Within DFT (PBEsol), GaVO4 (Cmmm) (at 15 GPa) is found to have a lattice parameter along the a axis of 6.173 Å, a unit-cell edge length b of 6.363 Å, a c of 2.818 Å, a mass per unit volume of 5.539 g cm⁻³, a ⟨d_NN⟩ of 1.843 Å and a d_min(O–first shell) of 1.813 Å. TaHfCN (Pmm2) was studied in DFT (PBEsol), where its electronic density of states near the Fermi level (within about 0.2 eV) equals 0.623 states/eV per atom. AlBNP (Pmm2) was studied in DFT (PBEsol), where its ΔE_f equals -0.43 eV/atom. Within DFT (r2SCAN), Ti2MoAlC2 (P63mc) is found to have a lattice parameter along the a axis of 3.043 Å, a c of 18.53 Å, a mass per unit volume of 5.424 g cm⁻³, a ⟨d_NN⟩ of 2.217 Å, a d_min(C–first shell) of 2.074 Å and a maximum distance from C to its first-shell neighbors of 2.198 Å. beta-Si3N4 (started as P63) was studied in DFT (PBE) (remark: without LO-TO splitting), where its highest phonon wavenumber at q = 0 (without LO–TO splitting) equals 1028 cm^-1. Measurements on Si3N4 (P63/m) find a highest zone-centre phonon of 1047 cm⁻¹ (Raman). Pb4SnSe5 (I4/mmm) (-0.8% biaxial strain in the (001) plane) was studied in DFT (PBEsol), where its lattice parameter along the a axis equals 4.258 Å, its c equals 30.40 Å, its mass per unit volume equals 8.086 g cm⁻³, its ⟨d_NN⟩ equals 3.000 Å, its d_min(Se–first shell) equals 2.973 Å and its maximum distance from Se to its first-shell neighbors equals 3.088 Å. Within HSE06@PBE, Y3CF5 (P-62m) (at 6 GPa) is found to have a calculated energy band gap of 1.88 eV. A 2D form of HfSTe (+1.5% biaxial strain in its plane) was studied in DFT (r2SCAN), where its strain-induced change in total energy equals 5.621 meV per atom and its mean in-plane 2D stress (positive = tensile) equals 1.598 N/m. AlBAs2 (R3m) was studied in optB88-vdW, where its calculated energy band gap equals 0.58 eV. HfZr2VO8 (Amm2) was studied in MACE-MPA-0 (machine-learned potential) (remark: without LO-TO splitting), where its highest phonon wavenumber at q = 0 (without LO–TO splitting) equals 672 cm^-1. Within LAK, HfV5CN5 (P3m1) (-3.6% biaxial strain in the (0001) plane) is found to have an electronic density of states near the Fermi level (within about 0.4 eV) of 0.510 states/eV per atom. Ti2Cd (I4/mmm) (on the lattice of Hf2Cd) was studied in DFT (PBE), where its lowest zone-center optical phonon frequency (negative if imaginary) equals 70.32 cm^-1. Mg7V (I4/mmm) was studied in DFT (PBE), where its ΔE_f equals 0.15 eV/atom. Within DFT (PBE), PbGeMoO6 (P312) is found to have a bulk modulus B of 95 GPa. BaPbOS (R3m) was studied in SevenNet-l3i5+D3(BJ) (machine-learned potential), where its lowest zone-center optical phonon frequency (negative if imaginary) equals 21.23 cm^-1. LaNaO2 (R-3m) was studied in DFT (PBEsol), where its volume equals 19.8 Å^3/atom. Within DFT (PBEsol), MnFe2Ni9 (P-3m1) is found to have an electronic density of states near the Fermi level (within about 0.4 eV) of 0.828 states/eV per atom, a spin polarisation near the Fermi level of -33.19 % and a largest local spin magnetic moment μ_spin of 3.084 μB. Within PBE0, Ag2HfMoF12 (Cmmm) (+2% uniaxial strain along [010]) (remark: doubtful: the step to a band edge, which was taken from another method's bands, may not hold here) is found to have a calculated energy band gap of 1.51 eV. Within PET-OMat-S (machine-learned potential), YCd3 (Fm-3m) (remark: without LO-TO splitting) is found to have a highest phonon wavenumber at q = 0 (without LO–TO splitting) of 147 cm^-1. Within PET-OMat-S (machine-learned potential), Cd7Se2Te5 (R3m) is found to have a bulk modulus B of 37 GPa. Within MACE-MPA-0 (machine-learned potential), Ca3GeS (Pnma) is found to have a lowest zone-center optical phonon frequency (negative if imaginary) of 52.00 cm^-1. Within DFT (PBE), cubic CaZrO3 (Pm-3m) is found to have a volume of 14.2 Å^3/atom. Experiment gives CaZrO3 (Pm-3m) a volume of 12.99 Å³/atom (diffraction). HfMo2N3 (P-3m1) was studied in WC (remark: doubtful: it includes the strain energy of another functional's geometry), where its ΔE_f equals -0.87 eV/atom. Within PET-MAD-S 1.6 (machine-learned potential), Cs2FI (R-3m) is found to have a bulk modulus B of 14 GPa.